Calculated properties

compound & symmetry & theory & V/N [Å3/atom] & measured \\
\hline
PtCa2Ge3 & No. 8 & r2SCAN & 20.4 & PtCa2Ge3 (P6/mmm): volume 21.75 Å³/atom (diffraction) \\
Rb5Ti2F12 & P1 & r2SCAN+U & 19.3 & - \\
Al5Fe6V & No. 10 & r2SCAN & 12.2 & - \\
YIr2Si & I41/amd & r2SCAN & 17.8 & - \\
C6H4N4O3Zn & No. 14 & r2SCAN+rVV10 & 10.3 & volume 10.70 Å³/atom (293 K, diffraction) \\
BiSrNa2F8 & No. 47 & r2SCAN & 14.3 & - \\
Cu4KSb2 & No. 166 & r2SCAN & 20.6 & - \\
Ni5Ce2B4 & No. 12 & r2SCAN & 12.2 & - \\
InPd3Ba2 & No. 166 & r2SCAN & 23.7 & - \\
Pb2SICl & P3m1 & r2SCAN+rVV10 & 32.2 & - \\
AlFeCrV & No. 216 & r2SCAN & 12.4 & - \\
K2CaThSe4 & P2/m & r2SCAN+rVV10 & 30.2 & - \\